DFT results

| compound | space group | system | method | remark | result | measured |
|---|---|---|---|---|---|---|
| NaGe5 | P-421m | - | WC | - | DOS within ~0.4 eV of E_F 0.210 states/eV per atom | - |
| ordered W0.25Mo0.75C | Imm2, No. 44 | Ti_W center, 1-in-4 replacement | GGA-PBEsol | - | energy of substitution 0.2 eV | - |
| rock-salt YSe | - | (001) surface plane, film thickness 8.5 Å | r²SCAN | - | vacuum work function 2.4 eV | - |
| KLuF4 | R-3m | - | HSE06@PBE | - | calculated band-gap energy 9.4 eV | - |
| PtGe4 (platinum germanide) | P4/nbm, No. 125 | (101) surface plane, film thickness 3.8 Å | GGA-PBEsol | - | mean nearest-neighbor separation 2.503 Å; separation of the film's two opposite outermost atomic planes 2.979 Å; closest atom–atom distance 2.464 Å | - |
| AlSc2N3 | I4/mmm | (001) surface, 19.6 Å film | MACE-MPA-0 (machine-learned potential) | - | surface formation energy 1.1 J/m^2 | - |
| LiAlPI | R3m, No. 160 | (11-20) surface plane, film thickness 6.3 Å | GGA-PBE | doubtful: the cells may differ in a second way, such as a distortion that only some of them made, so their differences needn't come from the stated change | calculated direct gap E_g,dir 1.558 eV | - |
| ordered BaZr0.5Ti0.5O3 | P4mm, No. 99 | Hf_Ti center, 1-in-4 replacement | GGA-PBEsol | - | calculated maximum bandgap in the neighbourhood of the Fermi energy 2.468 eV; calculated energy gap between occupied and unoccupied states 2.468 eV | undoped BaZr0.5Ti0.5O3 (alloy, Pm-3m): band gap 3.3 eV (diffuse reflectance) |
| Cd2In2O5 (cadmium indium oxide) | P-3m1, No. 164 | ultrathin sheet, 1 ML | HSE06@PBE | - | ionization potential (IP) 8.9 eV | - |
| TiIrSi2 | P21/m | - | GGA-PBEsol | - | mean atomic volume 14 Å³/atom | - |
| Zr2TiN3 (zirconium titanium nitride) | P-3m1, No. 164 | neutral V_Zr center, relative to the pure elements, supercell of 24 atoms | MACE-MPA-0 (machine-learned potential) | - | formation enthalpy 3.1 eV | - |
| TiHfCN | R3m, No. 160 | (11-20) surface plane, film thickness 4.7 Å | r²SCAN | - | DOS within ~0.2 eV of E_F 0.307 states/eV per atom | - |